Compound; Space group; Case; measured; Functional; Result
rubidium niobate; #99; -; RbNbO3 (P-1): volume = 17.27 Å³/atom (diffraction); r2SCAN meta-GGA; V/N 16.2 Å³/atom
LiNbRu2; Fm-3m; -; -; r2SCAN meta-GGA; "highest Γ-point phonon frequency without LO–TO splitting 454 cm⁻¹; minimum optical vibrational frequency 147 cm⁻¹; RMS phonon frequency 251 cm⁻¹"
Li2AuAlP2 (lithium gold aluminum phosphide); #72; -; -; r2SCAN, of the electrons alone, at long wavelengths; "double refraction 1.016; n 3.260"
Ta2O5; Cmmm; -; Ta2O5 (Pmmm): volume = 12.73 Å³/atom (diffraction); r2SCAN meta-GGA; V/N 13.8 Å³/atom
Ba2PtHg; Fm-3m; -; -; PBEsol with the coupling to phonons; electronic specific heat coefficient γ 11.79 mJ/(mol K²)
CuHgSeCl; #55; -; volume = 23.54 Å³/atom (diffraction); r2SCAN+D4; V/N 23.4 Å³/atom
molybdenum dihydride; #225; -; -; DFT (PBEsol); "ω_log 19.3 meV; clean-limit London penetration depth 36 nm; ξ_clean 45 nm; superconducting gap anisotropy on the Fermi surface 38 %; λ × mean-squared phonon energy 1493 meV²"
TlAlSe2 (thallium aluminum selenide); #140; -; -; r2SCAN+rVV10; "density 6.25 g/cm3; energy above the lowest-energy combination of other phases -71 meV atom⁻¹; E_coh per atom 3.75 eV per atom"
SrBi3Te4; Pm-3m; -; -; r2SCAN meta-GGA; V/N 34.8 Å³/atom
β-Ni3Sb; -; -; -; r2SCAN meta-GGA; magnetization M 0.00 Bohr magnetons per atom
KRuAs (potassium ruthenium arsenide); #129; -; -; r2SCAN meta-GGA; V/N 29.8 Å³/atom
Bi2Sb (bismuth antimonide); #164; -; -; r2SCAN meta-GGA; "solar absorptivity of a planar surface 3 %; plasmonic quality factor −ε1/ε2 at 250 nm 3.49; reflectance (250 nm) 76 %; visible light transmittance of a film 10 nm thick 27 %; polarization-dependent reflectance difference (250 nm) 4 points"
KCaPt2P2 (potassium calcium platinum phosphide); #44; -; -; r2SCAN meta-GGA; "density 7.14 g/cm3; E_coh per atom 4.38 eV per atom; N(EF) 0.50 per eV per atom"
intermetallic Rh2NbSn; #139; -; -; r2SCAN meta-GGA; "density 10.75 g/cm3; energy above the lowest-energy combination of other phases 65 meV atom⁻¹; E_coh per atom 5.64 eV per atom; N(EF) 0.56 per eV per atom"
scandium sesquiselenide; #71; -; -; r2SCAN meta-GGA; "electronic contribution to the dielectric constant 8.62; minimum optical vibrational frequency 78 cm⁻¹; highest Γ-point phonon frequency including LO–TO splitting 311 cm⁻¹; maximum principal refractive index n_max 3.05; maximum principal value of the scandium Born effective charge tensor 4.48 e"
zircon-type terbium orthoarsenate; -; -; -; r2SCAN meta-GGA; "density 6.23 g/cm3; energy above the lowest-energy combination of other phases -228 meV atom⁻¹"
KLiTiO3 (potassium lithium titanium oxide); #15; -; -; HSE06 hybrid DFT; static dielectric constant 12.5
InTeI; P63mc; -; -; r2SCAN+rVV10; "hole effective mass in the heaviest direction 2.23 m_0; vertical energy spacing from the valence band edge to the next band below 0.00 eV; minimum CB to CB+1 separation ΔE_min around the CBM 0.63 eV; closest approach in energy of the top valence band to the next lower band around the VBM 0.00 eV"
defect chalcopyrite zinc gallium sulfide; #82; temperature: 300, bands: hse06, carriers: holes, doping: 19; -; phonons at Γ and the response to a field (r2SCAN); "AMSET input static dielectric constant ε0 8.6; effective polar optical phonon energy ħω_po 39 meV"
ErRu3C (erbium ruthenium carbide); #221; -; -; r2SCAN meta-GGA; "density 11.49 g/cm3; energy above the lowest-energy combination of other phases -27 meV atom⁻¹; N(EF) 0.44 per eV per atom"
monoclinic strontium metaniobate; -; -; band gap = 4.18 eV (powder, UV-vis diffuse reflectance absorption edge); HSE06 hybrid DFT; computed smallest direct gap 4.53 eV
WS2; Pnnm; -; -; r2SCAN+rVV10; magnetization M 0.00 Bohr magnetons per atom
NaDyTi2O6; R3; -; -; DFT (PBEsol); formation energy per atom -3.10 eV per atom
strontium monohydride; #164; -; -; r2SCAN meta-GGA; "density 2.83 g/cm3; energy above the lowest-energy combination of other phases 68 meV atom⁻¹; E_coh per atom 2.49 eV per atom; N(EF) 0.51 per eV per atom"
Ca2CdP2 (calcium cadmium phosphide); #36; -; -; r2SCAN+rVV10; static dielectric constant 16.1
Sr3SiI2; Immm; -; -; GW (G0W0@r2SCAN); computed band gap Eg 0.77 eV
CaZnAsF; #166; temperature: 300; -; Boltzmann equation in PET-MAD, on a structure that the potential relaxed and DFT didn't; "wave-like tunneling fraction of κL at 300 K from the Boltzmann transport equation with a machine learning potential 8 %; relative weight of the four-phonon channel in the scattering of phonons that carry heat, from MLIP-based Boltzmann transport at 300 K 8 %; thermal-conductivity-weighted median phonon mean free path at 300 K from the BTE with a machine-learning interatomic potential 21.7 nm"
intermetallic Ti2Cu; #139; -; -; r2SCAN meta-GGA; ρ(300 K) for 8 nm × 8 nm wire from r2SCAN 44.8 μΩ-cm
Sr2NbMoO6; Fm-3m; -; -; r2SCAN meta-GGA; formation energy per atom -2.91 eV per atom
manganese(III) bromide; #146; -; -; r2SCAN+rVV10; "electron DOS mass 3.12 m_0; lightest principal electron mass 1.28 m_0; maximum directional electron effective mass 2.36 m_0; energy of the next band above the CBM at the same k-point, relative to the CBM 0.29 eV; hole density-of-states effective mass 12.33 m_0; minimum eigenvalue of the hole effective-mass tensor 5.60 m_0"
CsMgSb (cesium magnesium antimonide); #187; -; -; r2SCAN+rVV10; V/N 40.3 Å³/atom
intermetallic YbCu5; #191; -; -; BEEF-vdW; "density 8.66 g/cm3; N(EF) 0.61 per eV per atom"